First-principles data

Compound  Space group  Case  Functional  Remark  Calculated optical gap [eV]  observed
NaCeP2Se6  P21/c  on the r2SCAN+rVV10 structure  r2SCAN+rVV10 with independent particles and HSE06's gap, where absorption reaches 1 per μm  -  2.95  -
wurtzite GaN  P63mc  on the r2SCAN structure  r2SCAN with independent particles and HSE06's gap, where absorption reaches 1 per μm  -  3.22  band gap 3.4 eV (wurtzite, optical)
tetragonal BiOCl  P4/nmm  on the r2SCAN+rVV10 structure  r2SCAN+rVV10 with independent particles and HSE06's gap, where absorption reaches 1 per μm  by direct transitions alone, 0.63 eV above the indirect gap  4.21  band gap 3.21 eV (undoped)
Na3WO4Cl  P4/nmm  on the r2SCAN structure  r2SCAN with independent particles and HSE06's gap, where absorption reaches 1 per μm  -  6.65  -
La3LuSe6  Pnnm  on the r2SCAN+rVV10 structure  r2SCAN+rVV10 with independent particles and HSE06's gap, where absorption reaches 1 per μm  -  1.73  band gap 1.26 eV (powder, diffuse reflectance)
chalcopyrite AgAlTe2  -  using the r2SCAN-rVV10 relaxed structure  r2SCAN+rVV10 with independent particles and HSE06's gap, where absorption reaches 1 per μm  -  2.30  band gap 2.27 eV
Tl3AsS4  #62  using the r2SCAN-rVV10 relaxed structure  r2SCAN+rVV10 with independent particles and HSE06's gap, where absorption reaches 1 per μm  -  2.57  band gap 1.8 eV
CdP4  P21/c  on the r2SCAN structure  r2SCAN with independent particles and HSE06's gap, where absorption reaches 1 per μm  by direct transitions alone, 0.32 eV above the indirect gap  1.35  band gap 0.91 eV
Ba3Ho2P4S16  Pbcn  on the r2SCAN structure  r2SCAN with independent particles and HSE06's gap, where absorption reaches 1 per μm  4f levels left out  3.59  -
marcasite-type RuP2  #58  using the r²SCAN-relaxed structure  r2SCAN with independent particles and HSE06's gap, where absorption reaches 1 per μm  by direct transitions alone, 0.74 eV above the indirect gap  1.79  optical gap 0.8 eV (single crystal, 298 K, contains 0.85 wt% Sn from flux, optical absorption edge)
DyNiSb  F-43m  on the r2SCAN structure  r2SCAN with independent particles and HSE06's gap, where absorption reaches 1 per μm  by direct transitions alone, 1.09 eV above the indirect gap; 4f levels left out  1.54  band gap 0.13 eV (quoted experiment)
Na2ZnGe2S6  #9  using the r²SCAN-relaxed structure  r2SCAN with independent particles and HSE06's gap, where absorption reaches 1 per μm  -  3.63  band gap 3.25 eV
SbTeI  C2/m  on the r2SCAN+rVV10 structure  G0W0 and the Wannier-Mott model, for the lowest exciton, which may be dark or indirect  estimated for the indirect exciton, with the direct one at 1.77 eV, and with the binding by the Wannier–Mott model  1.36  SbTeI (phase not stated): optical gap 1.28 eV (in the basal plane, light polarised E perpendicular to c)
Pb5S2I6  #12  using the r2SCAN-rVV10 relaxed structure  r2SCAN+rVV10 with independent particles and HSE06's gap, where absorption reaches 1 per μm  -  2.83  optical gap 2.0 eV (approximate value, reflection spectra)
KF  #225  using the r²SCAN-relaxed structure  G0W0 and the Bethe-Salpeter equation, for the lowest exciton, which may be dark or indirect  -  9.04  band gap 11.0 eV
Ce3Ga3Ge2O10S3  #190  HSE06-optimized structure  r2SCAN with independent particles and HSE06's gap, where absorption reaches 1 per μm  -  3.35  -
B1 LiBr  -  using the r²SCAN-relaxed structure  G0W0 and the Bethe-Salpeter equation, for the lowest exciton, which may be dark or indirect  -  7.17  band gap 7.6 eV (NaCl structure)
Pd3P2S8  #164  using the r2SCAN-rVV10 relaxed structure  r2SCAN+rVV10 with independent particles and HSE06's gap, where absorption reaches 1 per μm  by direct transitions alone, 0.20 eV above the indirect gap  2.80  optical gap 2.2 eV (trigonal, approximate)
Be3Al2Si6O18  P6/mcc  on the r2SCAN structure  r2SCAN with independent particles and HSE06's gap, where absorption reaches 1 per μm  by direct transitions alone, 0.92 eV above the indirect gap  8.15  band gap 8.9 eV (single crystal, 300 K, estimate from VUV reflection and luminescence excitation spectra)
CaV2O6  #12  using the r²SCAN-relaxed structure  r2SCAN with independent particles and HSE06's gap, where absorption reaches 1 per μm  -  4.54  -
InAlP2  #122  using the r²SCAN-relaxed structure  G0W0 and the Wannier-Mott model, for the lowest exciton, which may be dark or indirect  with the binding by the Wannier–Mott model  2.53  In0.5Al0.5P (zincblende random alloy, F-43m): smallest direct gap 2.6 eV (film, low-temperature optical absorption)
Cd4As2Br3  #205  using the r2SCAN-rVV10 relaxed structure  G0W0 and the Wannier-Mott model, for the lowest exciton, which may be dark or indirect  with the binding by the Wannier–Mott model  2.03  -
ilmenite FeTiO3  #148  cell and ions relaxed in r2SCAN+U  r2SCAN+U with independent particles and HSE06's gap, where absorption reaches 1 per μm  by direct transitions alone, 0.07 eV above the indirect gap  2.57  -
rock-salt RbF  Fm-3m  on the r2SCAN structure  r2SCAN with independent particles and G0W0's gap, where absorption reaches 1 per μm  by direct transitions alone, 0.11 eV above the indirect gap  9.98  band gap 10.3 eV